Computed values

DFT (PBEsol) predicts that the (100) surface of Cr2AlAs (space group P21) (4.7 Å film) has a WF of 4.4 eV.
DFT (PBE) gives the (10-10) surface of W2Mo (space group P-3m1) (11.6 Å film) a WF of 3.8 eV.
DFT (PBEsol) predicts that Sn3Ge2 (100) (space group P4/mbm) (8.0 Å film) has a WF of 4.2 eV.
DFT (PBEsol) predicts that Ag2Ba2CS (11-20) (space group P-6m2) (6.4 Å film) has a WF of 3.1 eV.
DFT (PBE) predicts that the (101) surface of CuO (space group P42/mmc) (10.1 Å film) has a WF of 5.5 eV. Experiment gives CuO (tenorite, C2/c) a work function of 5.3 eV.
DFT (PBEsol) predicts that the (11-20) surface of hexagonal FeTe (space group P63/mmc) (8.0 Å film) has a WF of 4.6 eV. Experimentally, FeTe (P4/nmm) has a work function of 4.43 eV (film, 10 layers, (001) face, UPS).
r2SCAN meta-GGA gives the (110) surface of B11 TiAg (space group P4/nmm) (8.1 Å film) a WF of 4.0 eV.
DFT-LDA gives CV2 (010) (space group Pbcn) (8.5 Å film) a WF of 3.9 eV.
DFT (PBEsol) predicts that hcp Cd (0001) (space group P63/mmc) (13.2 Å film) has a WF of 3.8 eV. In the lab, Cd (hexagonal close packed, P63/mmc) shows a work function of 4.22 eV.
DFT (PBE) predicts that fluorite-type NiSi2 (111) (6.2 Å film) has a WF of 4.4 eV. As measured, NiSi2 (Fm-3m) has a work function of 5.03 eV.
DFT (PBE) predicts that B2NAs (010) (space group C2/m) (3.9 Å film) has a WF of 4.8 eV.
revPBE gives Pd2GeSi (100) (space group Pmn21) (3.5 Å film) a WF of 4.6 eV.
DFT-LDA predicts that a two-dimensional crystal of TiZrHfSe6 (space group Cm) (1 layer) (remark: doubtful) has a WF of 5.5 eV.
optB86b-vdW predicts that a two-dimensional crystal of Sn2WNbS8 (space group Cm) (2 layers) (remark: doubtful) has a WF of 5.8 eV.
DFT-LDA gives HfSc2SrGe2 (100) (space group I4mm) (8.5 Å film) a WF of 2.8 eV.
DFT (PBE) gives PbSiGe2 (11-20) (space group P3m1) (6.3 Å film) a WF of 4.6 eV.
DFT (PBEsol) gives a (010) thin film of FeCo (about 10 Å thick ({110} on the underlying cubic axes), with Cu for the outermost Fe) a WF of 4.9 eV.
PBE+D3(BJ) gives a two-dimensional crystal of NbSSe (space group P63mc) (4 layers) (remark: doubtful) a WF of 5.9 eV.
r2SCAN meta-GGA gives Ta (001) (space group Im-3m) (14.8 Å film) a WF of 3.8 eV. When it is measured, the work function is 4.15 eV (single crystal, (001) face).
r2SCAN+D4 gives the (11-20) surface of AlCu (space group P-6m2) (8.3 Å film) a WF of 4.2 eV.
DFT (PBE) gives EuGe2-type CaSi2 (11-20) (space group P-3m1) (3.9 Å film) a WF of 4.2 eV.
r2SCAN meta-GGA predicts that CoVB2 (100) (space group I-4m2) (5.9 Å film) has a WF of 4.6 eV.
DFT (PBE) predicts that the (11-20) surface of HfWN2 (space group P-6m2) (4.4 Å film) has a WF of 3.7 eV.
DFT (PBEsol) predicts that B2 AuMg (110) (space group Pm-3m) (11.5 Å film) has a WF of 4.2 eV.